Simulation summary

At the r2SCAN+rVV10 level, NaCdAlCl₆ (P312) shows a volume of 23.4 Å³/atom.

According to r2SCAN+rVV10, TlPdNpS₃ (P2₁/m) has a volume of 24.9 Å³/atom.

According to r2SCAN+U, K2Mn3V2O8(CO3) (P63/m) has a volume of 13.7 Å³/atom. Measurements on it find a volume of 13.81 Å³/atom (293 K, diffraction).

According to r2SCAN+rVV10, Tl₅I₆ (C2/m) has a volume of 41.8 Å³/atom.

According to r²SCAN, CaZn₂In (Pmma) has a volume of 20.9 Å³/atom.

At the r²SCAN level, Fe₂Pd₇Cu₂ (C2/m) shows a volume of 14.2 Å³/atom.

At the r²SCAN level, CeIrSiH (P4/nmm) shows a volume of 16.0 Å³/atom.

According to r2SCAN+rVV10, Na₃Y₂TiTe₆ (C2/m) has a volume of 29.8 Å³/atom.

According to r2SCAN+rVV10, C₂H₃N₃S (P2₁/c) has a volume of 10.8 Å³/atom. As measured, it has a volume of 11.33 Å³/atom (120 K, diffraction).

At the r²SCAN level, SrCuZrS₃ (Cmcm) shows a volume of 20.2 Å³/atom.

According to r²SCAN, NbPdAu (Pnma) has a volume of 16.3 Å³/atom.

At the r2SCAN+rVV10 level, Cs2B12Br12 (R-3) shows a volume of 23.8 Å³/atom.

According to r²SCAN, NbCo₂Zn (Fm3̄m) has a volume of 13.0 Å³/atom.

According to r²SCAN, Sc3NiAl5 (P-62m) has a volume of 17.6 Å³/atom.

According to r²SCAN, LaIr₂Sn₂ (I4/mmm) has a volume of 22.1 Å³/atom.

At the r2SCAN+rVV10 level, C₁₂H₈O₄ (C2/c) shows a volume of 9.1 Å³/atom. When it is measured, the volume is 9.71 Å³/atom (diffraction).

According to r²SCAN, LaPd₂Sb₂ (P4/nmm) has a volume of 23.0 Å³/atom.

According to r2SCAN+rVV10, Rb₈OBr₃Cl₃ (R3̄m) has a volume of 38.9 Å³/atom.

According to r²SCAN, Hf3Zr3Sn2 (Pmmm) has a volume of 21.9 Å³/atom.

According to r²SCAN, ordered LaSn₂.₅Ge₀.₅ (I4mm) has a volume of 27.1 Å³/atom.

According to r²SCAN, RhIrGaAl (F4̄3m) has a volume of 13.5 Å³/atom.

At the r²SCAN level, MgCuP (P6₃mc) shows a volume of 14.8 Å³/atom.

According to r²SCAN, Y₄RhS₃ (Cmmm) has a volume of 22.0 Å³/atom.

At the r²SCAN level, NiRu₄Al₅ (P4/mmm) shows a volume of 13.0 Å³/atom.